DFT results

| Formula | Space group | Case | Method | Remark | Result | observed |
|---|---|---|---|---|---|---|
| double perovskite strontium copper tellurate | - | temperature: 300 | HSE | without scattering by spins | lattice thermal conductivity in its best direction at 300 K by the Boltzmann equation in HSE06 2.24 W/(m K); mean lattice thermal conductivity with one isotope of each element at 300 K by the Boltzmann equation in HSE06 2.08 W/(m K); lattice thermal conductivity along a at 300 K by the Boltzmann equation in HSE06 2.24 W/(m K); lattice thermal conductivity along b at 300 K by the Boltzmann equation in HSE06 2.24 W/(m K); lattice thermal conductivity along c at 300 K by the Boltzmann equation in HSE06 1.76 W/(m K) | - |
| CuPN2 | I-42d, #122 | - | derived from AMSET without the carriers' screening of phonons (r2SCAN's bands fitted to HSE06's, with spin-orbit coupling), and from the phonons' Boltzmann equation (r2SCAN) | - | peak figure of merit with holes at 600 K for the lattice scaled from 300 K 0.113 | - |
| Tl3NbS4 | I-43m, #217 | - | HSE06+D3 | - | theoretical least direct gap 3.06 eV; density 6.41 g/cm³; energy above competing phases 11 meV/atom | band gap = 2.58 eV |
| Y2Ni2Sn(011) slab | Immm, #71 | no spin | r2SCAN+rVV10 | - | work function 3.06 eV | - |
| CuInSeS | Cc, #9 | - | HSE | - | theoretical least direct gap 1.01 eV | CuInSeS (alloy, I-42d): band gap = 1.2 eV |
| spinel CuRh2S4 | Fd-3m | - | r2SCAN, from the Fermi surface | - | mean plasma frequency 1.88 eV | - |
| PaAs2 | P4/nmm | - | r2SCAN+rVV10 | - | volume 21.6 Å³ per atom | volume = 21.33 Å³/atom (diffraction) |
| Zn2GeO4 (zinc germanate) | R-3, #148 | - | an independent-particle absorption spectrum (r2SCAN, shifted to HSE06's gap) | - | theoretical height of the onset of absorption above the band gap 0.07 eV; birefringence at 589 nm 0.024; refractive index at 589 nm 1.77 | refractive index = 1.769 (at 589 nm, middle principal value) |
| Fe6Ga2B | P-62m, #189 | - | r2SCAN+DMFT at 600 K with a fixed double counting, paramagnetic, with an assumed rate for phonons | - | resistivity at 600 K by DMFT 135 μΩ cm; Seebeck coefficient at 600 K by DMFT -3.9 μV/K | - |
| AgCu6VMo5O24 | P1, #1 | - | r2SCAN+U | the magnetic order is undecided | net magnetic moment 0.05 μB per atom | - |
| TaVC | P3m1, #156 | - | r²SCAN | - | net magnetic moment 0.00 μB per atom | - |
| orthorhombic GeS2 | Fdd2 | - | r2SCAN with the gap of HSE06, with independent particles | - | film's extinction coefficient k at 633 nm 0.00; film's refractive index n at 633 nm 2.36 | - |
| TcAl | P4/nmm, #129 | - | r²SCAN | - | net magnetic moment 0.00 μB per atom | - |
| Fe2Al3Si | Fd-3m, #227 | - | G0W0 from r2SCAN | - | lifetime of electrons at 2 eV by G0W0 5.1 fs; inelastic mean free path of electrons at 2 eV by G0W0 1.3 nm; inelastic mean free path of electrons at 5 eV by G0W0 1.3 nm; lifetime of holes at 2 eV by G0W0 3.6 fs; inelastic mean free path of holes at 2 eV by G0W0 0.32 nm | - |
| K4OBr2 | I4/mmm | - | HSE | - | highest vibration at Γ, without the longitudinal shift, in HSE06 285 cm⁻¹; scattering efficiency of the strongest Raman line above 50 cm⁻¹ in HSE06 36.5 10⁻⁹ per cm and steradian; scattering efficiency of all the Raman lines above 50 cm⁻¹, longitudinal ones aside, in HSE06 37.7 10⁻⁹ per cm and steradian; share of the strongest Raman line in the spectrum's area, in HSE06 97 %; frequency of the strongest Raman line in HSE06 158 cm⁻¹ | - |
| RbGdZnO3 | Cmcm, #63 | - | r²SCAN | - | largest atomic moment 6.85 μB; magnetisation 0.00 T; lead of parallel spins over the best other order -3 meV per magnetic atom | - |
| Lu2CoAl3 | P63/mmc | - | r²SCAN | - | ratio of the second-greatest to the greatest of the three principal plasma energies 1; share of sunlight that a flat surface absorbs 43 %; transmittance of daylight through a film 10 nm thick 21 %; plasmonic quality −ε1/ε2 at 633 nm 0.00; reflectance at 633 nm 53 %; contrast of the reflectance between polarisations at 633 nm 2 points | - |
| SrLu2S4 | Pnma, #62 | - | r2SCAN+rVV10 | - | density-of-states mass of the electrons 0.54 mₑ; density-of-states mass of the holes 1.30 mₑ; electrons' least distance to the next band, among the states near their edge 0.35 eV; electron mass in the lightest direction 0.27 mₑ; electron mass in the heaviest direction 0.99 mₑ; distance from the electrons' edge to the other spin's 0.00 eV | - |
| CaRh6As4 | P-6m2, #187 | - | r²SCAN | - | shear modulus 67 GPa; Young's modulus 179 GPa | - |
| Mg2AlAsN4 | Pmn21 | - | DD-r2SCANH with spin-orbit coupling | - | excess of the least direct gap over the band gap by DD-r2SCANH 0.02 eV | - |
| chalcopyrite copper gallium telluride | - | temperature: 300 | HSE06+D3 | - | lattice thermal conductivity in its best direction at 300 K by the Boltzmann equation in HSE06 14.55 W/(m K); mean lattice thermal conductivity with one isotope of each element at 300 K by the Boltzmann equation in HSE06 14.20 W/(m K); share of the heat-carrying phonons' scattering that is by four-phonon collisions at 300 K by the Boltzmann equation in HSE06 17.6 %; free path beyond which half of the heat is carried at 300 K by the Boltzmann equation in HSE06 323.7 nm; lattice thermal conductivity along a at 300 K by the Boltzmann equation in HSE06 13.63 W/(m K); lattice thermal conductivity along b at 300 K by the Boltzmann equation in HSE06 13.63 W/(m K) | thermal conductivity = 8 W/(m K) (polycrystal, 295 K, laser flash with Dulong-Petit heat capacity) |
| Ta6Co16Si7 | Fm-3m, #225 | - | r²SCAN | the magnetic order is undecided | largest atomic moment 1.11 μB; magnetisation 0.00 T; size of the spin polarisation at Fermi level 0.00 %; lead of parallel spins over the best other order -9 meV per magnetic atom | - |
| ScNi3Zn9 | C2/m, #12 | - | r²SCAN | - | net magnetic moment 0.00 μB per atom | - |
| rock-salt magnesium sulfide | - | - | r²SCAN | - | lattice thermal conductivity in its best direction at 300 K by the Boltzmann equation in r2SCAN 17.02 W/(m K) | - |
| Pb2O(SeO4) | C2/m, #12 | - | r²SCAN | - | density 7.17 g/cm³; energy above competing phases -15 meV/atom; cohesive energy 3.91 eV/atom | - |
| SrGa4Se7 | Pc, #7 | carriers: electrons | HSE | - | least vertical distance from the electrons' band to the next, near its edge, in HSE06, up to 5 eV 0.20 eV | - |
| Sc2In4O9 | P-3c1 | - | HSE | - | formation energy -2.30 eV per atom | - |
| Sr3SiO | Pnma | - | HSE | - | theoretical least direct gap 0.76 eV; density 3.98 g/cm³; energy above competing phases -13 meV/atom | optical gap = 0.84 eV (from a Tauc plot for a direct gap, at room temperature, by diffuse reflectance, on a pressed powder) |
| LaGaBiSb(130) slab | C2221, #20 | - | r2SCAN+rVV10 | - | work function 4.06 eV | - |
| LaIn3 | Pm-3m | - | r²SCAN | - | formation energy -0.59 eV per atom | formation enthalpy = -49.94 kcal/mol (AuCu3 type, 298 K, DTA) |
| YCrB4 | Pbam, #55 | - | GGA-PBEsol | - | bulk modulus 222 GPa | - |
| MnTiO3 | R3c | - | r2SCAN+U | - | lowest optical vibration 160 cm⁻¹ | - |